MgSc2Ti in P4/mmm
functional: vdW-DF3-opt2
remark: without LO-TO splitting
top optical phonon: 258 cm-1

YHOSe in P2_1/m, #11, -1.5% biaxial strain in the (001) plane
functional: r2SCAN
volume: 16.5 Å³/atom

BaPtSe6 in P-1, #2
functional: PBEsol
volume: 32.0 Å³/atom

Bi2SnSe5 in P1, #1
functional: r2SCAN+D3(BJ)
energy of formation: -0.28 eV/atom

LiZrNO in Pmmn, #59
functional: r2SCAN+D3(BJ)
remark: doubtful
hole mass (harmonic mean over directions): 0.455 m_e

SbTaO4 in Cmc2_1, #36
functional: LDA
remark: doubtful: it includes the strain energy of another functional's geometry
energy of formation: -2.54 eV/atom

IrPtCu6 in P4/mmm, #123
functional: PBEsol
remark: without LO-TO splitting
top optical phonon: 246 cm-1

KZn2BO3Cl2 in R32, #155, +1.5% biaxial strain in the (0001) plane
functional: PBEsol
energy relative to the unstrained cell: 3.109 meV/atom
mean in-plane stress, positive in tension: 1.643 GPa

MgCdSe2 in P-4m2, #115, -0.75% biaxial strain in the (100) plane
functional: r2SCAN
remark: without LO-TO splitting
top optical phonon: 315 cm-1

KAuS in Cmcm
functional: PBEsol
volume: 26.9 Å³/atom
expt.: volume = 26.89 Å³/atom (diffraction)

RhCu2Ga in P4/mmm, #123, +2% uniaxial strain along [110]
functional: PBEsol+DMFT
largest lasting moment of a d shell in the paramagnet: 0.054 μB
largest instantaneous moment of a d shell: 1.123 μB
mass enhancement of the quasiparticles: 1.056

Cu3AgCl4 in I-42m, #121, +1.6% biaxial strain in the (001) plane, other dimensions held
functional: evGW@r2SCAN
computed smallest direct gap: 2.242 eV

Ba3CaSe4 in Pm-3m, #221
functional: HSE06
computed band gap: 2.89 eV

InGa2AlO6 in R-3, #148, +1.5% biaxial strain in the (0001) plane, other dimensions held
functional: DD-RSH-CAM
computed band gap: 5.58 eV

B6Si in R-3m, #166
functional: PBEsol
remark: without LO-TO splitting
top optical phonon: 988 cm-1

LiRuF6 in P312, #149, +2.4% biaxial strain in the (0001) plane, other dimensions held
functional: MS2
net moment: 0.38 μB/atom

TaNb3Ru6 in Amm2, #38
functional: PET-OMat-S (machine-learned potential)
volume: 15.9 Å³/atom

Mg5Se2Te3 in I-4m2, #119, +1.6% uniaxial strain along [001], other dimensions held
functional: HSE06
computed smallest direct gap: 2.949 eV

Mg2Sn2P3As in C2, #5, +1.5% biaxial strain in the (001) plane
functional: r2SCAN
volume: 26.1 Å³/atom

In3AuP4 in I-42m, #121
functional: r2SCAN
remark: without LO-TO splitting
top optical phonon: 315 cm-1

V4MoAl in P4/mmm, at 4 GPa
functional: HSE06
density of states within about 0.2 eV of the Fermi level: 0.526 states/eV per atom

TiCrC2 in R3m, #160
functional: r2SCAN
volume: 9.2 Å³/atom

NbMoN in P4/nmm, #129, +2% biaxial strain in the (001) plane, other dimensions held
functional: r2SCAN+rVV10
density of states within about 0.2 eV of the Fermi level: 0.327 states/eV per atom
energy relative to the unstrained cell: 22.66 meV/atom
mean in-plane stress, positive in tension: 14.03 GPa

HfZrAl2 in Amm2, #38
functional: MS2
density of states within about 0.2 eV of the Fermi level: 0.613 states/eV per atom
mean Fermi velocity: 4.529 10⁵ m/s

Mg2Cd3ZnS6 in P-4m2, #115
functional: PBEsol
static permittivity: 8.5

BaSiF6 in Fm-3m, #225, +4.5% biaxial strain in the (001) plane, other dimensions held
functional: r2SCAN+D3(BJ)
lowest optical phonon at the zone centre (negative if imaginary): 47.52 cm⁻¹
mean electronic relative permittivity: 1.699
long-wavelength refractive index (mean over directions): 1.304
birefringence (extraordinary less ordinary index): 0.008

Mg2AuRh in Fm-3m, #225
functional: LDA
density of states within about 0.2 eV of the Fermi level: 0.473 states/eV per atom
mean Fermi velocity: 6.145 10⁵ m/s

LiNbO2 in P63/mmc, -2% uniaxial strain along [11-20]
functional: HSE06
computed smallest direct gap: 2.271 eV

CuPt-ordered InAlP2
functional: PBEsol on HSE06 bands+SOC
hole mobility at 300 K (in the basal plane): 223.8 cm²/(V s)
hole mobility at 300 K (across the stress, on average): 223.8 cm²/(V s)

CaS3 in Aea2, -2.25% biaxial strain in the (001) plane
functional: r2SCAN
lattice constant a: 6.570 Å
lattice constant b: 7.614 Å
lattice constant c: 7.020 Å
density: 2.577 g/cm³
mean distance to the nearest neighbour: 2.265 Å
shortest distance from S to its first shell of neighbours: 2.072 Å

TiNbC2 in P-6m2
functional: MACE-MPA-0 (machine-learned potential)
elastic constant C44: 130.2 GPa
Poisson's ratio (Hill average): 0.317
longitudinal speed of sound in a polycrystal: 8.050 km/s
transverse speed of sound in a polycrystal: 4.163 km/s
elastic Debye temperature: 592.8 K

WIrCu in P4/nmm, #129, on the lattice of RuIrCu
functional: HSE06
computed band gap: 0.00 eV